| crystal | space group | system | expt. | functional | mean atomic volume [Å3/atom] |
|---|---|---|---|---|---|
| orthorhombic tridymite (silicon(IV) oxide) | C222_1 | -2% (001) biaxial strain | unstrained SiO2 (C2221): volume 15.08 Å³/atom (diffraction) | non-SCC DFTB (tight binding) | 13.4 |